First-principles data

Crystal	Symmetry	Case	Method	Calculated E_g (direct) [eV]	lab value
ordered CsSn0.5Ge0.5I3	No. 83	-	DFT-PBE	0.496	CsSn0.5Ge0.5I3 (alloy, R3m): band gap = 1.5 eV (film, optical absorption)
Al4 Cl7	No. 166	at 4 GPa	PBE0	4.084	-